r2SCAN+rVV10 gives a (11-20) slab of vanadium monoselenide (space group P63/mmc) (7.3 Å thick layer) (remark: not the ground state; doubtful) a work function φ of 4.42 eV.

DFT (PBE) gives titania (space group P3221) an average volume per atom of 20.2 A^3/atom. In the lab, TiO2 (P42/mnm) shows a volume of 10.41 Å³/atom (diffraction).